Task: estimate the DFT-PBEsol result for B1 RbBr (remark: without LO-TO splitting).
Answer: highest optical phonon frequency at Γ 86 1/cm
Measurements on RbBr (Fm-3m) find a highest zone-centre phonon of 88 cm⁻¹ (film, far-infrared transmission).

Q: What does PET-OMAD-S (machine-learned potential) give for Ag2CuIn (P-6m2) (remark: without LO-TO splitting)?
A: The highest optical phonon frequency at Γ is 209 1/cm.